1. LaSi (lanthanum monosilicide) [No. 63]: r²SCAN lowest optical phonon at the zone centre (negative if imaginary) 108.7 cm⁻¹
2. ordered W$_{0.5}$Mo$_{0.5}$Te$_{2}$, 2D sheet, in-plane strain: +1.6%, biaxial: Stillinger-Weber (force field) energy relative to the unstrained cell 6.014 meV/atom, mean in-plane stress, positive in tension 1.579 N/m
3. PtRhRu$_{2}$ [No. 156], uniaxially strained by -1.2% along [1$\bar{1}$00]: PBEsol volume 14 Å³ per atom
4. K3PCl6 [Fm-3m]: MACE-MPA-0 (machine-learned potential) shear modulus (Hill average) 4.78 GPa, Young's modulus (Hill average) 13.13 GPa, elastic constant C11 38.77 GPa, elastic constant C12 6.22 GPa, elastic constant C44 1.41 GPa, Poisson's ratio (Hill average) 0.372
5. CdZn2S3 [P3m1], -1.6% biaxial strain in the (0001) plane: Stillinger-Weber (force field) energy relative to the unstrained cell 4.794 meV/atom, mean in-plane stress, positive in tension -2.156 GPa
6. NbTiSi$_{2}$ [No. 71], +0.5% (001) biaxial strain: PET-MAD-S 1.6 (machine-learned potential) volume 15 Å³ per atom
7. Pb$_{2}$CGe [No. 115]: r²SCAN density of states within about 0.2 eV of the Fermi level 0.269 states/eV per atom
8. Ni$_{3}$RuSi$_{4}$ [No. 146]: SevenNet-0 (machine-learned potential) shear modulus (Hill average) 34.19 GPa, Young's modulus (Hill average) 96.40 GPa, elastic constant C11 219.2 GPa, elastic constant C12 148.4 GPa, elastic constant C13 158.1 GPa, elastic constant C33 235.2 GPa
9. WZ gallium arsenide, -2% (10$\bar{1}$0) biaxial strain: GFN1-xTB (tight binding) volume 23 Å³ per atom [measured: unstrained GaAs (F-43m): volume 22.59 Å³/atom (diffraction)]
10. ordered Ge$_{1.5}$Si$_{1.5}$N$_{4}$ [No. 6], ε$_{biax}$ = -3% in the (001) plane, all other strains zero: mBJ (remark: doubtful) hole mass (harmonic mean over directions) 6.088 m_e
11. WGeSi [I4mm], +3% biaxial strain in the (001) plane: PBEsol volume 15 Å³ per atom
12. Ge$_{2}$Sb$_{2}$SeTe$_{4}$ [No. 8], +0.8% (001) biaxial strain: MACE-MPA-0 (machine-learned potential) energy relative to the unstrained cell 0.784 meV/atom, mean in-plane stress, positive in tension 0.498 GPa
13. CaHfPd10 [P6/mmm]: WC calculated band gap 0.0 eV
14. Hg6SeS2Te3 [P31m]: SevenNet-0 (machine-learned potential) lowest optical phonon at the zone centre (negative if imaginary) 10.77 cm⁻¹
15. ordered Mg$_{0.75}$Zn$_{0.25}$O [No. 156]: r²SCAN mean electron effective mass 0.34 electron masses
16. CaS$_{3}$ (calcium trisulfide) [No. 25], pressure: 2 GPa: PBEsol (remark: doubtful: the k-mesh, or the interpolation on it, may be too coarse) lattice constant a 4.163 Å, lattice constant b 5.072 Å, lattice constant c 3.799 Å, density 2.821 g/cm³, mean distance to the nearest neighbour 2.451 Å, shortest distance from Ca to its first shell of neighbours 2.783 Å